First-principles data

Sc3GeN (P4/mbm) was studied in r2SCAN-L (remark: doubtful: it includes the strain energy of another functional's geometry), where its formation energy equals -1.2 eV per atom. 12H-cadmium iodide (P-3m1) was studied in vdW-DF-cx (remark: doubtful: it includes the strain energy of another functional's geometry), where its formation energy equals -0.9 eV per atom. Measurements on CdI2 (hexagonal) find a formation enthalpy of -203.3 kJ/mol (298 K). Within DFT (PBEsol), AlCuSSe (Ama2) is found to have a formation energy of -0.7 eV per atom. Within PET-MAD-S 1.6 (machine-learned potential), TaSeTe (P3m1) (remark: doubtful: it includes the strain energy of another functional's geometry) is found to have a formation energy of -0.6 eV per atom. Within DFT-LDA, the Zr-Ni-Cu-Al compound Zr3NiCu2Al3 (P-62m) (remark: doubtful: it includes the strain energy of another functional's geometry) is found to have a formation energy of -0.6 eV per atom. the Ba-Ag compound Ba5Ag (P4/mmm) was studied in HSE06 hybrid DFT (remark: doubtful: it includes the strain energy of another functional's geometry), where its formation energy equals -0.1 eV per atom. Ca2Nb2O7 (calcium pyroniobate) (C2/m) was studied in r2SCAN+rVV10, where its formation energy equals -3.2 eV per atom. Experimentally, Ca2Nb2O7 (P21) has a formation enthalpy of -3346 kJ/mol (298.15 K). Au3Ge2 (gold germanide) (P-1) was studied in HSE06 hybrid DFT (remark: doubtful: it includes the strain energy of another functional's geometry), where its formation energy equals 0.1 eV per atom. Within r2SCAN-L, LuSc3Nb4Si4 (lutetium scandium niobium silicide) (I4mm) (remark: doubtful: it includes the strain energy of another functional's geometry) is found to have a formation energy of -0.6 eV per atom. InZnAsSe (R3m) was studied in HSE06 hybrid DFT, where its formation energy equals -0.6 eV per atom. Within BLYP, SnGe8C (Cm) (remark: doubtful: it includes the strain energy of another functional's geometry) is found to have a formation energy of 0.3 eV per atom. Al2Ga4N3As2P (R3) was studied in WC (remark: doubtful: it includes the strain energy of another functional's geometry), where its formation energy equals -0.4 eV per atom. Within PET-OMat-S (machine-learned potential), Bi2TeSe3Cl8 (P1) (remark: doubtful: it includes the strain energy of another functional's geometry) is found to have a formation energy of -0.8 eV per atom. Within HSE06 hybrid DFT, Al8Sb3P5 (C2) is found to have a formation energy of -0.4 eV per atom. V2ZnN (vanadium zinc nitride) (R-3m) was studied in optB88-vdW (remark: doubtful: it includes the strain energy of another functional's geometry), where its formation energy equals -0.8 eV per atom. Within r2SCAN meta-GGA, the Nb-W-Mo compound NbWMo (I4mm) is found to have a formation energy of -0.1 eV per atom.